## CdS in P63mc, at 0.5 GPa
DFT-LDA results
volume: 23.5 Å³ per atom
experiment: CdS (F-43m) at ambient pressure: volume 24.81 Å³/atom (diffraction)

## YBa2Cu3O7 in Pmmm
GGA-PBEsol results
volume: 13.1 Å³ per atom
experiment: volume 13.33 Å³/atom (diffraction)

## In7P6As in Cm
GFN1-xTB (tight binding) results
volume: 26.8 Å³ per atom

## Bi2SbS3 in P-3m1, at 2 GPa
DFT-LDA results
volume: 22.3 Å³ per atom

## Bi2VPO8 in I-4
GGA-PBE results
volume: 12.6 Å³ per atom

## palladium monosilicide in Pmmn, at 8 GPa
GGA-PBE results
volume: 13.9 Å³ per atom
experiment: PdSi (Pnma) at ambient pressure: volume 14.65 Å³/atom (diffraction)

## VMnZn6 in P4/mmm, -2.4% biaxial strain in the (001) plane
MACE-MPA-0 (machine-learned potential) results
volume: 13.9 Å³ per atom

## ordered Cd0.5Zn0.5Se in P3m1
DFT-LDA results
volume: 24.2 Å³ per atom